Calculated properties

Within DD-r²SCANH, K2PdF3Cl in Amm2 (remark: doubtful) is found to have a calculated width of the largest electronic gap close to E_F of 5.941 eV. A neutral K vacancy (9-fold site) in K7TaAs4 in Pmn21 (24-atom cell) was studied in r²SCAN+rVV10, where its calculated width of the largest electronic gap close to E_F equals 1.442 eV and its calculated ε(lowest unoccupied) − ε(highest occupied) equals 0.000 eV. Experimentally, undoped K7TaAs4 (Pmn21) has a band gap of 1.8 eV. A Sn substitutional on Ge in orthorhombic GeS in Pnma (1-in-16 replacement) was studied in HISS, where its calculated width of the largest electronic gap close to E_F equals 1.955 eV and its calculated ε(lowest unoccupied) − ε(highest occupied) equals 1.955 eV. As measured, undoped GeS (Pnma) has a band gap of 1.6 eV. Within HSE, a Mg substitutional on Au in Au3TaSe4 in P-43m (1-in-12 replacement) is found to have a calculated width of the largest electronic gap close to E_F of 1.034 eV and a calculated ε(lowest unoccupied) − ε(highest occupied) of 0.000 eV.